[HSEsol] B6Yb [Pm-3m]: calculated bandgap energy = 0.00 eV [lab value: band gap = 0.3 eV (approximate, between B 2p valence and Yb 5d conduction states)]
[HSE06+D3] alpha-O3Ti2: calculated bandgap energy = 1.63 eV [lab value: band gap = 0.2 eV (corundum, optical conductivity)]
[HISS] PS4Tl3 [Pnma], on the r2SCAN+rVV10 structure: calculated bandgap energy = 2.85 eV [lab value: band gap = 2.2 eV (from P K emission and absorption edges, error 0.3 eV, X-ray emission and absorption)]
[r2SCAN0] rocksalt BrLi [Fm-3m], on the r2SCAN structure: calculated bandgap energy = 7.43 eV [lab value: band gap = 7.6 eV (rock salt, mostly low-temperature values)]
[DFT-r2SCAN] CrO4Sr [P21/c]: calculated bandgap energy = 3.12 eV [lab value: band gap = 2.45 eV (monazite-type, optical absorption)]
[G0W0@PBE] BrInSb2Se4 [C2/m], on the r2SCAN+rVV10 structure: calculated bandgap energy = 1.58 eV [lab value: band gap = 1.35 eV (UV-vis diffuse reflectance)]
[an optimally tuned hybrid with spin-orbit coupling] scheelite O4SrW, on the r2SCAN structure: calculated bandgap energy = 7.07 eV
[G0W0@r2SCAN, plus r2SCAN's shift by spin-orbit coupling] monoclinic HfO2 [P21/c], on the r2SCAN structure: calculated bandgap energy = 6.19 eV [lab value: band gap = 5.7 eV (monoclinic)]
[B3LYP] alpha-FeP4, on the r2SCAN structure: calculated bandgap energy = 2.46 eV [lab value: band gap = 0.32 eV (monoclinic, 300 K, thermal gap, twice the resistivity activation energy, resistivity vs temperature)]
[r2SCAN0] columbite Nb2NiO6: calculated bandgap energy = 5.57 eV [lab value: band gap = 2.2 eV (columbite-type orthorhombic)]
[PBE0] LuNaS2 [R-3m], on the r2SCAN structure: calculated bandgap energy = 3.97 eV
[HSE06+D3] Al2Fe3O12Si3 garnet (remark: D3 may have made this false): calculated bandgap energy = 3.86 eV
[CAM-B3LYP] CsI3Sn [Pnma], on the r2SCAN+rVV10 structure (remark: it relaxed far from the starting structure): calculated bandgap energy = 3.31 eV
[r2SCAN+D3] Ba2InSe5Sm [Cmc21] (remark: 4f levels left out): calculated bandgap energy = 1.56 eV
[revTPSS] Cl3Ga [C2/m]: calculated bandgap energy = 4.74 eV
[DD-RSH-CAM with spin-orbit coupling] α-O6SrTa2, on the r2SCAN structure: calculated bandgap energy = 6.06 eV [lab value: band gap = 4.4 eV (powder, diffuse-reflection absorption spectroscopy)]
[HSE06, corrected for spin-orbit coupling] InNaO6Te2 [Pbca]: calculated bandgap energy = 4.35 eV
[B3LYP] Yb2Ti2O7 [Fd-3m]: calculated bandgap energy = 3.62 eV
[PBE0] I2Mn [P-3m1]: calculated bandgap energy = 4.46 eV [lab value: I2Mn (P-3m1): band gap = 4.4 eV (film, 1 layer, scanning tunnelling microscopy and spectroscopy)]
[DD-RSH-CAM with spin-orbit coupling] wurtzite-stannite CdCu2S4Si, on the r2SCAN structure: calculated bandgap energy = 3.00 eV [lab value: band gap = 2.45 eV (wurtz-stannite, 300 K, indirect)]
[CAM-B3LYP] monoclinic As2Zn, on the r2SCAN structure: calculated bandgap energy = 3.29 eV [lab value: band gap = 0.9 eV (298 K)]
[r2SCANh] cubic diamond (C): calculated bandgap energy = 5.09 eV [lab value: band gap = 5.6 eV (diamond, 300 K)]
[mBJ] orthorhombic PdS2 [Pbca], on the r2SCAN+rVV10 structure: calculated bandgap energy = 0.30 eV [lab value: band gap = 0.7 eV]
[G0W0@r2SCAN] ε-I4Te, on the r2SCAN+rVV10 structure: calculated bandgap energy = 2.63 eV